First-principles data

BiCl2CuS [No. 63], +2% uniaxial strain along [100]; LDA; volume: 20.4 Å³/atom [expt.: unstrained BiCl2CuS (Cmcm): volume 21.81 Å³/atom (diffraction)]
ordered W0.5Mo0.5GeSi [No. 38], -0.5% biaxial strain in the (001) plane; PET-MAD-S 1.6 (machine-learned potential); volume: 14.0 Å³/atom